Calculated properties

When MgGa2 in Fd-3m is calculated with MS-B86bl, the electronic density of states near the Fermi level (within about 0.2 eV) is 0.390 states/eV per atom.

We ran r²SCAN on Hf2PdSi2 in Immm (at 1.5 GPa) (remark: without LO-TO splitting) and found that its highest phonon wavenumber at q = 0 (without LO–TO splitting) is 468 cm-1.

We ran GGA-PBEsol on MgCd3SeTe3 in Cm and found that its CBM effective mass is 0.08 m0.

Experiment gives PtGe2 (Pnnm) a = 5.779, b = 6.197, c = 2.914 Å (diffraction, on the paper's own axes). We ran r²SCAN on platinum digermanide in Pnnm and found that its a is 5.768 Å, its b-axis lattice constant is 6.231 Å, its cell parameter along the c axis is 2.954 Å, its density is 10.65 g/cm3 and its mean NN distance is 2.505 Å.

When TaNbMn in Ima2 is calculated with MACE-MPA-0 (machine-learned potential), the incompressibility is 213 GPa.

When ordered GaSb0.5As0.5 in Cm is calculated with r²SCAN, the max. Γ phonon freq. (computed cell) is 249.9 cm-1 and the energy relative to the composition-weighted average of GaAs and GaSb in their P63mc forms is 35.27 meV/atom.

We ran GGA-PBEsol on SrPbCu2As2 in P-3m1 and found that its calculated energy band gap is 0.00 eV.

When KAgZn3S4 in Cm is calculated with SOGGA, the CBM effective mass is 0.19 m0.

When ZrTaC2 in P4mm (on the lattice of TiTaC2) is calculated with optB88-vdW, the electronic density of states near the Fermi level (within about 0.4 eV) is 0.256 states/eV per atom.

We ran HSE on BeZn2S2Se in P3m1 and found that its CBM effective mass is 0.21 m0.

We ran GGA-PBEsol on Fr2Tl3InCl6 in Amm2 and found that its V/N is 36.1 A^3/atom.

When YPdP in P6_3/mmc (+3% biaxial strain in the (0001) plane, other dimensions held) is calculated with GGA-PBEsol, the lowest q = 0 optical phonon frequency ν_opt (minus sign if imaginary) is 35.20 cm-1.

When AlPt2Zn2Ga2 in R-3m is calculated with SCAN (remark: doubtful: it includes the strain energy of another functional's geometry), the formation energy per atom is -0.55 eV atom⁻¹.

When HfPt8 in I4/mmm is calculated with GGA-PBEsol (remark: without LO-TO splitting), the highest phonon wavenumber at q = 0 (without LO–TO splitting) is 173 cm-1.

We ran TM on Fe8Co2GaSn in I4/mmm and found that its magnetic moment is 1.89 Bohr magnetons per atom.

Experiment gives unstrained MnCo2Ge (Fm-3m) an ordered moment of 3.25 μB (for Mn, XMCD). When MnCo2Ge in Fm-3m (-3% biaxial strain in the (001) plane) is calculated with LDA, the electronic density of states near the Fermi level (within about 0.2 eV) is 0.543 states/eV per atom, the average Fermi velocity is 3.389 10⁵ m/s, the spin polarization P close to the Fermi level is 19.28 % and the maximum atom-resolved spin moment is 2.834 Bohr magnetons.